DFT results

SevenNet-l3i5 (machine-learned potential) run on intermetallic CoIr in P-3m1, 3 + 3 superlattice finished: volume = 13.0 Å³ per atom
BLYP+D3 run on Al2SeS, sheet, two layers, parallel, Se over Al (remark: doubtful) finished: ionization potential = 5.39 eV
r²SCAN run on MgZnHgTe3 (magnesium zinc mercury telluride) in Imm2 finished: mean electron effective mass = 0.10 electron masses
GGA-PBEsol run on LiCuTa2O6 (lithium copper tantalum oxide) in R32, 1 + 1 superlattice finished: mean electron effective mass = 0.61 electron masses
GGA-PBE run on MgZnCd2O4 in Pm, 2 + 2 superlattice finished: calculated band gap = 0.50 eV
GGA-PBE run on VTaC2 (vanadium tantalum carbide) in R-3m finished: formation energy = -0.55 eV per atom
DFT-LDA run on 2H-InCuO2 in P63/mmc finished: volume = 13.4 Å³ per atom [lab value: InCuO2 (R-3m): volume = 13.60 Å³/atom (diffraction)]
GGA-PBE run on InTlCu2Se2S2 in P-4, 2 + 2 superlattice finished: formation energy = -0.35 eV per atom
GGA-PBE run on SnSiGe in Pmma, 1 + 1 superlattice finished: density = 4.625 g/cm³, mean distance to the nearest neighbour = 2.503 Å, lattice constant a = 12.67 Å, lattice constant b = 4.158 Å, lattice constant c = 5.981 Å, mean distance from Si to its 4 nearest neighbours = 2.495 Å
DFT-LDA run on GaSe (gallium selenide), free-standing 2D crystal, two layers, turned 180°, Se over Ga finished: electron affinity = 4.07 eV
PET-OMat-S (machine-learned potential) run on EuSrAu2As2 in P-3m1 finished: bulk modulus = 57 GPa
GGA-PBE run on RbKCl2 in P4/mmm, 3 + 3 superlattice finished: volume = 29.8 Å³ per atom
revPBE run on NiFe2Co in P-6m2 finished: net magnetic moment = 1.85 μB per atom
DFT-LDA run on SnGeSSe in Pm finished: mean electron effective mass = 0.30 electron masses
PBE+D3(BJ) run on ordered AlSb0.5As0.5 in P-4m2, 1 + 1 superlattice finished: hole mass (harmonic mean over directions) = 0.196 m_e, shear modulus (Hill average) = 34.04 GPa, Young's modulus (Hill average) = 86.44 GPa, Poisson's ratio (Hill average) = 0.270, Vickers hardness (empirical estimate) = 5.141 GPa, longitudinal speed of sound in a polycrystal = 5.173 km/s
PBE+D3(BJ) run on TaSe2 (tantalum selenide), free-standing 2D crystal, two layers, parallel, Se over Se finished: density of states within about 0.2 eV of the Fermi level = 0.803 states/eV per atom, binding energy of the two layers = 0.380 J/m²